DFT results

Crystal	Space group	Case	Method	Remark	Result	lab value
orthorhombic calcium manganite	-	start: r²SCAN	spin-polarised G₀W₀@r2SCAN (with r2SCAN+U's spin-orbit coupling added)	-	spin–orbit-corrected G₀W₀(r²SCAN) bandgap 2.25 eV; CBM exchange splitting Δ<sub>ex</sub> (G₀W₀/r²SCAN + SOC) 0.00 eV; energy of the lowest unoccupied d level above the conduction band minimum (G0W0 on r2SCAN, with SOC) 0.00 eV	-
NiPd3Se	P21	-	DFT-r2SCAN	-	shear elastic modulus 33 GPa; Young's modulus (Y) 92 GPa	-
VCrCo2Si2	P-62m	-	r2SCAN+DMFT at 600 K with a fixed double counting, paramagnetic	-	DMFT spectral gap in the paramagnetic state 0.0 eV	-
MoCo	P21/m	-	DFT-PBEsol	-	volume per atom 12.8 Å3/atom	-
tetragonal FeCuAl<sub>2</sub>	P4/mmm	double counting: fixed, kelvin: 600	r2SCAN+DMFT at 600 K with a fixed double counting, paramagnetic	-	DMFT spectral gap in the paramagnetic state 0.0 eV; DMFT mass renormalization 1.33; largest long-lived local moment of the paramagnet along a single axis from dynamical mean-field theory 0.17 μ_B	-
monoclinic GaRuNbO<sub>6</sub>	P2<sub>1</sub>/c	-	DFT-r2SCAN	-	enthalpy of formation -2.04 eV atom⁻¹	-
monoclinic MgMo<sub>3</sub>O<sub>6</sub>	Pc	-	r2SCAN+U	-	volume per atom 11.6 Å3/atom	-
Cu2MgSnS4	I-42m	-	r2SCAN+rVV10	-	volume per atom 20.4 Å3/atom	-
monoclinic Li<sub>2</sub>FeO<sub>3</sub>	P2<sub>1</sub>/c	-	r2SCAN+U	-	bulk modulus K 108 GPa	-
orthorhombic nickel monoboride (NiB)	Cmcm	-	DFT-r2SCAN	-	enthalpy of formation -0.24 eV atom⁻¹	formation enthalpy = -46 kJ/mol, or -0.2384 eV/atom (quoted from thermochemical reference data)
PaMo3O10	P6mm	-	r2SCAN+U	-	E(trial's own order) − E(lowest order found, collinear or not) 0.0 meV per magnetic atom; energy gain of noncollinear order at fixed geometry 0.0 meV per magnetic atom; energy gain of noncollinear order over the lowest collinear state 0.0 meV per magnetic atom; energy gain of noncoplanar order over the lowest coplanar or collinear state 0.0 meV per magnetic atom; stabilization energy of the lowest collinear or noncollinear state relative to the ferromagnet 0.0 meV per magnetic atom; net magnetization μ₀M with unconstrained spin directions 0.19 T	-
hexagonal ReFe<sub>6</sub>B<sub>3</sub>	P6<sub>3</sub>mc	-	DFT-r2SCAN	-	magnetic moment 1.43 μB/atom	-
orthorhombic RuTaO<sub>5</sub>	Pbam	(010) surface	DFT-r2SCAN	-	valence band maximum below the vacuum level 6.02 eV	-
rhombohedral CaIn<sub>2</sub>TiO<sub>6</sub>	R3	-	DFT-r2SCAN	-	volume per atom 12.2 Å3/atom	-
orthorhombic Sr<sub>2</sub>LaScO<sub>5</sub>	Ccce	spin polarisation off	DFT-r2SCAN	-	volume per atom 16.3 Å3/atom	-
monoclinic W<sub>2</sub>O<sub>5</sub>I<sub>2</sub>	C2/c	-	the Wannier-Mott model (on r2SCAN's masses and permittivity)	by the Wannier-Mott model	calculated binding energy of the exciton associated with the optical gap 0.04 eV	-
CaHg2O3	C2/c	-	DFT-r2SCAN	-	calculated band gap 2.18 eV	-
orthorhombic MoMn<sub>2</sub>B<sub>4</sub>	Immm	-	revTPSS	-	highest magnetic moment on any atom 1.70 μ_B; saturation magnetisation μ_0M_s 0.70 T; unsigned degree of spin polarisation at E<sub>F</sub> 42 %; E(lowest non-FM order) − E(FM) 22 meV per magnetic atom	-
trigonal LiZr<sub>2</sub>N<sub>3</sub>	P-3m1	-	DFT-HSE06	-	magnetic moment 0.00 μB/atom	-
orthorhombic SrCrSnAs<sub>2</sub>	Pbcm	-	DFT-r2SCAN	-	enthalpy of formation -0.65 eV atom⁻¹	-
tetragonal Mn<sub>4</sub>RhSiB<sub>2</sub>	I4/mcm	-	DFT-r2SCAN	-	enthalpy of formation -0.39 eV atom⁻¹	-
monoclinic LaCu<sub>3</sub>AlTc<sub>3</sub>O<sub>12</sub>	P2/c	-	r2SCAN+U	-	enthalpy of formation -1.98 eV atom⁻¹	-
rhombohedral Ga<sub>3</sub>Te<sub>2</sub>	R-3m	-	r2SCAN+rVV10	-	ρ 5.41 g/cm^3; formation energy with respect to competing phases 25 meV per atom; cohesive energy E<sub>c</sub> 3.13 eV atom⁻¹; density of states at the Fermi level 0.06 per eV per atom	-
triclinic ScAlSiO<sub>5</sub>	P-1	-	DFT-r2SCAN	-	calculated smallest direct band-gap energy E<sub>g</sub>,dir 5.36 eV	-